Computed values

Compound  Symmetry  Functional  Remark  Result  expt.
Heusler Ru$_2$MnSi  -  vdW-DF3-opt2  -  V/N 12.7 A^3/atom  -
A-type Pr$_2$O$_3$  P$\bar{3}$m1, no. 164  vdW-DF3-opt2  -  V/N 15.8 A^3/atom  Pr2O3 (P321): volume 15.40 Å³/atom (diffraction)
NaI  Fm-3m  RPBE  -  K$_0$ 12 GPa  bulk modulus 15 GPa (cubic, polycrystal, 293 K)
CsCl-type TlCl  -  DFT-LDA  -  ε$_{inf}$ 6.35  electronic permittivity 4.76 (293 K)
TbPO$_4$  I4$_1$/amd, no. 141  r²SCAN  -  highest phonon frequency as q → 0 including the nonanalytic term 1183 cm⁻¹  -
MoPt2-type VPt2  Immm  GGA-PBE  -  net magnetic moment μ 0.00 Bohr magnetons per atom  -
ZrSiS  P4/nmm, no. 129  r2SCAN+D3  the same as without the splitting, since it is a metal in r²SCAN+D3  highest phonon frequency as q → 0 including the nonanalytic term 353 cm⁻¹  -
SmNbO$_4$  C2/c, no. 15  PBE0  -  lattice parameter along the a axis 7.182 Å; b lattice parameter 11.196 Å; c-axis lattice parameter 5.135 Å; lattice angle β 131.51 degrees  b = 11.18 Å (powder XRD, on the paper's own axes)